ordered AlAs0.5Sb0.5 (R3m) | GGA-PBE (remark: without LO-TO splitting) | maximum zone-center phonon frequency (no LO-TO splitting) 348 cm^-1
FeAsI (Pmn21) | GGA-PBE (remark: without LO-TO splitting) | maximum zone-center phonon frequency (no LO-TO splitting) 270 cm^-1
YLuF6 (P2/m) | SevenNet-l3i5 (machine-learned potential) (remark: without LO-TO splitting) | maximum zone-center phonon frequency (no LO-TO splitting) 460 cm^-1
IrCo2Al (P4/mmm) | SevenNet-0 (machine-learned potential) (remark: doubtful: it relaxed to a cell whose proportions differ from the given one's by over 8%; without LO-TO splitting) | maximum zone-center phonon frequency (no LO-TO splitting) 358 cm^-1
BaS (P63/mmc), +2.4% uniaxial strain along [1-100], other dimensions held | GGA-PBEsol (remark: without LO-TO splitting) | maximum zone-center phonon frequency (no LO-TO splitting) 224 cm^-1 [measured: unstrained BaS (Fm-3m): highest zone-centre phonon 150 cm⁻¹ (infrared reflection TO mode)]
rock salt SiC (Fm-3m) | r²SCAN (remark: without LO-TO splitting) | maximum zone-center phonon frequency (no LO-TO splitting) 393 cm^-1 [measured: SiC (3-layer polytype, F-43m): highest zone-centre phonon 795 cm⁻¹ (Raman)]
tetragonal SiS2, -3% uniaxial strain along [100] | SevenNet-l3i5 (machine-learned potential) (remark: without LO-TO splitting) | maximum zone-center phonon frequency (no LO-TO splitting) 508 cm^-1 [measured: unstrained SiS2 (bulk chain structure of edge-sharing tetrahedra, Ibam): highest zone-centre phonon 630 cm⁻¹ (Raman)]
NbP (P-6m2) | GGA-PBEsol (remark: without LO-TO splitting) | maximum zone-center phonon frequency (no LO-TO splitting) 370 cm^-1 [measured: NbP (non-centrosymmetric body-centred tetragonal (NbAs type), I41md): highest zone-centre phonon 389.2 cm⁻¹ (single crystal, 300 K, polarized micro-Raman)]
MoCoSi (F-43m) | GGA-PBEsol (remark: without LO-TO splitting) | maximum zone-center phonon frequency (no LO-TO splitting) 331 cm^-1
BiSBr, freestanding sheet, -0.75% biaxial strain in its plane | GGA-PBE (remark: without LO-TO splitting) | maximum zone-center phonon frequency (no LO-TO splitting) 240 cm^-1
Ba3LaBi2 (Immm) | GGA-PBE (remark: without LO-TO splitting) | maximum zone-center phonon frequency (no LO-TO splitting) 98 cm^-1
ScBiAl2O6 (P-3m1) | MACE-MPA-0 (machine-learned potential) (remark: without LO-TO splitting) | maximum zone-center phonon frequency (no LO-TO splitting) 766 cm^-1
Sr4Bi2PN (Amm2) | MACE-MPA-0 (machine-learned potential) (remark: without LO-TO splitting) | maximum zone-center phonon frequency (no LO-TO splitting) 344 cm^-1
Ge3Si (P63mc), +4.5% shear strain between [0001] and [1-100] | PET-MAD-S 1.6 (machine-learned potential) (remark: without LO-TO splitting) | maximum zone-center phonon frequency (no LO-TO splitting) 395 cm^-1
fluorite-type NiSi2, -3% uniaxial strain along [001] | GFN1-xTB (tight binding) (remark: without LO-TO splitting) | maximum zone-center phonon frequency (no LO-TO splitting) 237 cm^-1
ThBi2 (P4/nmm) | r²SCAN (remark: without LO-TO splitting) | maximum zone-center phonon frequency (no LO-TO splitting) 110 cm^-1
InGaNSb (Cm) | PET-MAD-S 1.6 (machine-learned potential) (remark: without LO-TO splitting) | maximum zone-center phonon frequency (no LO-TO splitting) 559 cm^-1
NbMoN2 (P-3m1) | PET-OMAD-S (machine-learned potential) (remark: without LO-TO splitting) | maximum zone-center phonon frequency (no LO-TO splitting) 585 cm^-1
ordered In0.5Ga0.5P (P3m1) | PET-OMat-S (machine-learned potential) (remark: without LO-TO splitting) | maximum zone-center phonon frequency (no LO-TO splitting) 341 cm^-1 [measured: In0.5Ga0.5P (alloy, F-43m): highest zone-centre phonon 372 cm⁻¹ (infrared transmission)]
RuMoN2 (P-3m1) | MACE-MPA-0 (machine-learned potential) (remark: without LO-TO splitting) | maximum zone-center phonon frequency (no LO-TO splitting) 473 cm^-1
TiMo2B6 (R-3m) | SevenNet-l3i5 (machine-learned potential) (remark: without LO-TO splitting) | maximum zone-center phonon frequency (no LO-TO splitting) 822 cm^-1
ScAs (F-43m) | DFT-LDA (remark: without LO-TO splitting) | maximum zone-center phonon frequency (no LO-TO splitting) 257 cm^-1
B2 CoAl (Pm-3m) | MEAM (force field) (remark: without LO-TO splitting) | maximum zone-center phonon frequency (no LO-TO splitting) 301 cm^-1
ordered Hg0.5Zn0.5Se (P3m1) | GGA-PBE (remark: without LO-TO splitting) | maximum zone-center phonon frequency (no LO-TO splitting) 195 cm^-1
BaY2Zr (P-6m2) | PET-MAD-S 1.6 (machine-learned potential) (remark: without LO-TO splitting) | maximum zone-center phonon frequency (no LO-TO splitting) 163 cm^-1
ordered CuIn0.5Al0.5O2 (P2/m) | GGA-PBEsol (remark: without LO-TO splitting) | maximum zone-center phonon frequency (no LO-TO splitting) 702 cm^-1
Ni2OS (P3m1) | MACE-MPA-0 (machine-learned potential) (remark: without LO-TO splitting) | maximum zone-center phonon frequency (no LO-TO splitting) 404 cm^-1
ThRu2Ge2 (I4/mmm), +1.6% uniaxial strain along [110] | PET-OMat-S (machine-learned potential) (remark: without LO-TO splitting) | maximum zone-center phonon frequency (no LO-TO splitting) 275 cm^-1
InGa4AlSb6 (Cm) | PET-OMat-S (machine-learned potential) (remark: without LO-TO splitting) | maximum zone-center phonon frequency (no LO-TO splitting) 302 cm^-1
Ag2Cu2In3Sn (Pmm2) | PET-OMat-S (machine-learned potential) (remark: without LO-TO splitting) | maximum zone-center phonon frequency (no LO-TO splitting) 167 cm^-1
In8P2As3Sb3 (P3m1) | MACE-MPA-0 (machine-learned potential) (remark: without LO-TO splitting) | maximum zone-center phonon frequency (no LO-TO splitting) 315 cm^-1
CuAu-type In0.5Ga0.5As | revPBE (remark: without LO-TO splitting) | maximum zone-center phonon frequency (no LO-TO splitting) 225 cm^-1